DFT results

compound; symmetry; case; measured; method; computed bandgap energy [eV]
GeSeTe; Pmm2; sheet, 1 layer; -; r2SCAN+rVV10; 0.00
cubic GaSc3; Pm-3m; (111) face, 10.0 Å film; -; HSE12s; 0.00
trigonal O6Ru2Sr; P-31m; (11-20) face, 7.9 Å film; bulk O6Ru2Sr (P-31m): band gap = 0.4 eV (single crystal, 10 K, Ru L3 RIXS); r²SCAN; 0.00
tetragonal FeHf2PtSb2; I-42d; -; -; r2SCAN+rVV10; 1.30
monoclinic S5Se5Sn4Ti; Cm; two-dimensional (2D) nanosheet, 1 layer; -; HSE03; 0.81
hexagonal FePt2; P63/mmc; (11-20) face, 8.6 Å film; -; HSE; 0.00
trigonal AlBN2; P3m1; -; -; GW (G₀W₀@PBEsol); 5.63
HfFePtAl; F-43m; -; -; DFT-LDA; 0.00
trigonal Al2HfPd3; P-3m1; (10-10) face, 7.7 Å film; -; HSE; 0.00
orthorhombic GaS; Pnnm; (100) face, 10.4 Å film; bulk GaS (β): band gap = 2.5 eV (indirect); GGA-PBEsol; 1.30
rhombohedral BeCd3S2Te2; R3m; (11-20) face, 8.4 Å film; -; HSE12; 2.68
monoclinic Mo2NbS10Ta2; Cm; two-dimensional (2D) nanosheet, 2 layers; -; rVV10; 0.00
triclinic ordered MgGeP0.5As1.5; P1; -; -; MGGAC; 2.05
orthorhombic AlRh5; Cmmm; (010) face, 11.4 Å film; -; HSE; 0.00
monoclinic ordered Hf0.6Ti0.4SSe; Cm; two-dimensional (2D) nanosheet, 2 layers; -; r²SCAN; 0.32
orthorhombic ordered SrSn0.75Si0.125Ge0.125; Fmm2; -; -; DFT-LDA; 0.00
tetragonal Hf4MoPd3; P4/mmm; (110) face, 6.9 Å film; -; HSE; 0.00
orthorhombic S8SnVW2; Imm2; -; -; HSEsol; 0.00
tetragonal Ga4V2Zr; I4/mmm; -; -; HSE12s; 0.00
monoclinic BiSSbSeTe; Pm; -; -; r2SCAN+D3(BJ); 0.33
zinc-blende AlP; F-43m; -; band gap = 2.42 eV (298 K); evGW0@r2SCAN; 2.54
HfZr2TiSi4O16; P-4m2; -; -; LAK; 3.00
hexagonal GaZr2; P63/mmc; (10-10) face, 4.2 Å film; bulk GaZr2 (C16, I4/mcm): band gap = 0 eV (a metal, no gap); HSE; 0.00
trigonal Al2Ge2O8Sr; P-3; -; -; r²SCAN; 4.51
Cu7Al6; R-3m; (10-11) surface, 12.4 Å film; -; HSE; 0.00
monoclinic ordered Ta0.5Nb1.5TiC3; C2/m; (110) face, 8.9 Å film; -; GGA-PBEsol; 0.00
monoclinic Al4As2B3Ga3P8; Cm; -; -; HSE; 1.26
monoclinic AuGa3Rh; C2/m; (110) face, 8.7 Å film; -; HSE; 0.00
tetragonal Pd5ScZn4; P4/mmm; (110) face, 4.5 Å film; -; HSE; 0.00
Co2Pt; -; (001) slab, about 11 Å thick, with Rh for the outermost Co; -; PBEsol+SOC; 0.00
orthorhombic Pb3SeSn2Te4; Imm2; (100) face, 4.5 Å film; -; HSE; 1.37
Mg3YZn3; P63/m; -; -; N12-SX; 0.00